Simulation summary

Ga5N3O3 in Pmm2 was studied in LDA, where its cell volume per atom equals 12.0 Å³ per atom.
InSiS<sub>3</sub> in P-31m, No. 162 ((0001) in-plane biaxial strain of -0.5%) was studied in r2SCAN+D4, where its cell volume per atom equals 21.8 Å³ per atom.
LaZnSi in Pmmm was studied in r2SCAN, where its cell volume per atom equals 22.5 Å³ per atom.
CoNi<sub>2</sub>Ga in P4/mmm, No. 123 was studied in TM, where its cell volume per atom equals 11.1 Å³ per atom.
RbLiCdSeS in C222<sub>1</sub>, No. 20 was studied in r2SCAN, where its cell volume per atom equals 25.8 Å³ per atom.
Sc<sub>2</sub>RuNi in P4/mmm, No. 123 (P = 10 GPa) was studied in r2SCAN+rVV10, where its cell volume per atom equals 14.8 Å³ per atom.
Mg3Pd6Ag2Au in C2/m (+1.6% biaxial strain in the (001) plane) was studied in PBEsol, where its cell volume per atom equals 15.8 Å³ per atom.
ordered Mg<sub>0.5</sub>Hg<sub>0.5</sub>S in R-3m, No. 166 (P = 4 GPa) was studied in PET-MAD-S 1.6+D3(BJ) (machine-learned potential), where its cell volume per atom equals 21.8 Å³ per atom.
Mn<sub>2</sub>FeGe in F-43m, No. 216 was studied in HSE12 (remark: doubtful), where its cell volume per atom equals 15.5 Å³ per atom.
Within PET-OMat-S (machine-learned potential), rhombohedral Ni3FePdCr in R3m (remark: not the ground state) is found to have a cell volume per atom of 12.4 Å³ per atom.
Within r2SCAN, Ga<sub>3</sub>PAs<sub>2</sub> in P6<sub>3</sub>mc, No. 186 is found to have a cell volume per atom of 21.9 Å³ per atom.
Mg<sub>2</sub>Ge in P-62m, No. 189 was studied in PBEsol, where its cell volume per atom equals 19.8 Å³ per atom.
Within SevenNet-0 (machine-learned potential), Mg<sub>3</sub>Zn<sub>2</sub>S<sub>3</sub>Se<sub>2</sub> in R3m, No. 160 (uniaxial strain ∥ [1-100]: -1.5%) is found to have a cell volume per atom of 23.2 Å³ per atom.
wurtzite ZnSe was studied in PET-OMat-S (machine-learned potential), where its cell volume per atom equals 23.7 Å³ per atom. In the lab, ZnSe (P63mc) shows a volume of 22.39 Å³/atom (diffraction).
Within r2SCAN, YScIn2N4 in R3m (-3% uniaxial strain along [0001]) is found to have a cell volume per atom of 12.6 Å³ per atom.
Within PET-OMAD-S (machine-learned potential), TaVSi<sub>2</sub>As<sub>2</sub> in P4mm, No. 99 is found to have a cell volume per atom of 15.0 Å³ per atom.
Within PET-OMAD-S (machine-learned potential), AuGaS2 in R-3m is found to have a cell volume per atom of 19.7 Å³ per atom.
Within PBEsol, Cd3HgS4 in P-43m is found to have a cell volume per atom of 24.9 Å³ per atom.
Within PET-OMat-S (machine-learned potential), Cu4SnPbS6 in Cm is found to have a cell volume per atom of 21.0 Å³ per atom.
TiIn in P2<sub>1</sub>/m, No. 11 was studied in PBEsol (remark: doubtful: it relaxed to a cell whose proportions differ from the given one's by over 8%), where its cell volume per atom equals 18.6 Å³ per atom.
Within r2SCAN, Hg6SSeTe4 in P3m1 is found to have a cell volume per atom of 32.9 Å³ per atom.
Within SCAN+rVV10, Sb4O4SeS in Pm is found to have a cell volume per atom of 21.9 Å³ per atom.
Within r2SCAN, Ti4Co7Ni in P2/m (at 10 GPa) is found to have a cell volume per atom of 11.4 Å³ per atom.
Within PET-OMAD-S (machine-learned potential), CrB-type VB (uniaxial strain ∥ [010]: -1.6%) is found to have a cell volume per atom of 8.8 Å³ per atom. In the lab, unstrained VB (Cmcm) shows a volume of 9.16 Å³/atom (295 K, diffraction).
Within PBEsol, Be<sub>2</sub>Zn<sub>2</sub>STe<sub>3</sub> in P-4m2, No. 115 is found to have a cell volume per atom of 22.7 Å³ per atom.
Zr2S in P63/mmc (+1.5% uniaxial strain along [0001]) was studied in GFN1-xTB (tight binding), where its cell volume per atom equals 24.9 Å³ per atom.
Within HISS, TiCuAg in P6<sub>3</sub>/mmc, No. 194 is found to have a cell volume per atom of 15.1 Å³ per atom.
KNaMg<sub>2</sub>Bi<sub>2</sub> in P4mm, No. 99 was studied in PBEsol, where its cell volume per atom equals 30.9 Å³ per atom.
Within LDA, cubic perovskite BaSiO3 in Pm-3m is found to have a cell volume per atom of 10.5 Å³ per atom.
VCo2 in Immm was studied in PET-OMat-S (machine-learned potential), where its cell volume per atom equals 11.4 Å³ per atom.
Within MACE-MPA-0 (machine-learned potential), ScIn<sub>2</sub>AuO<sub>6</sub> in P-1, No. 2 is found to have a cell volume per atom of 12.6 Å³ per atom.
Within r2SCAN, Ti<sub>2</sub>AuZn in I4/mmm, No. 139 is found to have a cell volume per atom of 15.9 Å³ per atom.